Simulation summary

* CdMn2TiO6 in R3, rhombohedral: MACE-MPA-0 (machine-learned potential) (remark: without LO-TO splitting) highest phonon wavenumber at q = 0 (without LO–TO splitting) 606 cm⁻¹
* hexagonal FeGe in P6/mmm, -2.4% uniaxial strain along [1-100]: PBEsol (remark: without LO-TO splitting) highest phonon wavenumber at q = 0 (without LO–TO splitting) 356 cm⁻¹ [observed: unstrained FeGe (cubic B20, P213): highest zone-centre phonon = 290 cm⁻¹ (single crystal, far-infrared reflectivity)]